Calculated properties

rhombohedral KO3I [R3m], (11-20) face, film 12.3 angstroms in thickness; PBEsol+D3(BJ); electron affinity: 3.04 eV
CaIrSn [P4/nmm]; r2SCAN; density of states within about 0.2 eV of the Fermi level: 0.454 states/eV per atom
IrPt3Ge4 [Pm], neutral Pt vacancy (site 1 of 3), 32-atom cell, from the pure elements; r2SCAN; formation energy: 1.28 eV
YPt2Al [R-3m]; optB88-vdW (remark: doubtful: it includes the strain energy of another functional's geometry); formation energy: -1.16 eV/atom
PbCs2GeBr6 [I4/mmm]; HSE06; lattice constant a: 8.150 Å; lattice constant c: 11.52 Å
TlSbO4 [Cmmm], (100) face, film 10.3 angstroms in thickness; PBEsol; mean distance to the nearest neighbour: 2.028 Å; distance between the film's outermost nuclei: 9.665 Å; shortest distance between two atoms: 1.927 Å
Pt5YAs [P4/mmm], neutral V_Pt defect (10-fold site), 28-site supercell; PBEsol; density of states within about 0.4 eV of the Fermi level: 0.287 states/eV per atom
Pt4S3Se3Te2 [Cm]; HSE06+D3(BJ) (remark: doubtful: it includes the strain energy of another functional's geometry); formation energy: -0.43 eV/atom
IrCaSr2 [Pnma], (010) face, film 14.5 angstroms in thickness; vdW-DF3-opt1; density of states within about 0.2 eV of the Fermi level: 0.433 states/eV per atom
Al6Ga2Ag3 [R-3m], Si_Al defect (next to 9 Al and 3 Ga), 1 of 24 replaced; r2SCAN; density of states within about 0.4 eV of the Fermi level: 0.323 states/eV per atom
Sn3Si4C3 [P1], Ge_C defect (site 3 of 3), 1 of 9 replaced; mBEEF; density of states within about 0.4 eV of the Fermi level: 0.143 states/eV per atom
silver aluminum sulfide [Pna21]; HSE06; computed smallest direct gap: 3.314 eV; vs expt.: AgAlS2 (I-42d): band gap 3.13 eV (single crystal, room-temperature gap)